DFT results

1. Ag<sub>2</sub>SnTe<sub>2</sub>Se [Cmc2<sub>1</sub>, orthorhombic]: r2SCAN meta-GGA cell volume per atom 32 Å³ per atom
2. AcGaO<sub>3</sub> [Pm-3m, cubic]: HSE06 hybrid DFT computed direct band gap 5.04 eV
3. NaInS<sub>2</sub> [R-3m, rhombohedral], (10-14) face: r2SCAN meta-GGA E<sub>surf</sub> 0.3 J/m^2
4. TiCu<sub>6</sub>Zn [C2/m, monoclinic]: r2SCAN+rVV10 rigidity modulus 58 GPa, modulus of elasticity in tension 155 GPa
5. CaO3 [Aea2]: r2SCAN meta-GGA rigidity modulus 29 GPa, modulus of elasticity in tension 78 GPa
6. Ta<sub>3</sub>MnRu<sub>4</sub> [P4/mmm, tetragonal]: r2SCAN meta-GGA ΔE<sub>f</sub> -0.4 eV/atom
7. CuIn<sub>3</sub>P<sub>2</sub>Te<sub>2</sub> [Fmm2, orthorhombic]: HSE06 hybrid DFT computed direct band gap 0.89 eV, computed band-gap energy (incl. SOC) 0.76 eV
8. Ag2GaBS4 [I-4]: r2SCAN+rVV10 cell volume per atom 19 Å³ per atom
9. BiGeTe<sub>3</sub> [R-3, rhombohedral], neutral tellurium vacancy (V<sub>Te</sub>): r2SCAN+D4 net moment change per monovacancy (ΔM<sub>vac</sub>) 0.00 μB
10. Cd2Ge2AsP3 [C2], (101) surface: r2SCAN meta-GGA E<sub>surf</sub> 0.7 J/m^2
11. CaRhGa<sub>6</sub> [P4/mmm, tetragonal], neutral gallium vacancy (V<sub>Ga</sub>): r2SCAN meta-GGA net moment change per monovacancy (ΔM<sub>vac</sub>) 0.00 μB
12. Zn<sub>2</sub>InBi<sub>5</sub> [Cm, monoclinic], (110) face: r2SCAN+rVV10 E<sub>surf</sub> 0.5 J/m^2
13. SrCu<sub>4</sub>As<sub>2</sub> [R-3m, rhombohedral]: r2SCAN meta-GGA computed E<sub>gap</sub> 0.0 eV
14. LuNi<sub>5</sub> [P6/mmm, hexagonal]: r2SCAN meta-GGA mass per unit volume 10.04 g/cc, decomposition energy (negative if stable) -15 meV per atom, cohesive energy (E<sub>coh</sub>) 4.90 eV/atom, density of states at the Fermi level 0.72 per eV per atom
15. Li<sub>2</sub>CuP [P6<sub>3</sub>/mmc, hexagonal]: r2SCAN meta-GGA cell volume per atom 13 Å³ per atom [expt.: volume 13.67 Å³/atom (150 K, diffraction)]
16. V<sub>20</sub>Si<sub>4</sub>C<sub>7</sub>As [Cmm2, orthorhombic], (111) face: r2SCAN meta-GGA E<sub>surf</sub> 2.8 J/m^2
17. CeBi3S6 [P21/m]: r2SCAN+rVV10 incompressibility 47 GPa
18. TlCuHfSe<sub>3</sub> [Cmcm, orthorhombic]: r2SCAN meta-GGA net magnetization 0.0 μB per atom
19. BiSb<sub>3</sub>Te<sub>6</sub> [R3m, rhombohedral]: r2SCAN+rVV10 mass per unit volume 6.66 g/cc, decomposition energy (negative if stable) 2 meV per atom, cohesive energy (E<sub>coh</sub>) 2.76 eV/atom
20. titanium monobromide [Fm-3m, cubic], ISPIN = 1: r2SCAN meta-GGA cell volume per atom 19 Å³ per atom
21. MnFeGaO<sub>4</sub> [Imma, orthorhombic]: r2SCAN+U rigidity modulus 77 GPa, modulus of elasticity in tension 203 GPa
22. BiIn<sub>3</sub>Se<sub>2</sub> [I4/mmm, tetragonal], (211) face: RPBE E<sub>vac</sub> − E<sub>F</sub> 4.1 eV
23. RbPbAsO4 [Pnma]: derived from HSE06, and from the study of self-trapping (r2SCAN, with the carrier's self-interaction removed), with any spin-orbit correction computed band gap (including any spin-orbit correction) minus the self-trapped hole level depth 2.19 eV
24. CdBe4Te5 [I-4m2]: r2SCAN meta-GGA ΔE<sub>f</sub> -0.4 eV/atom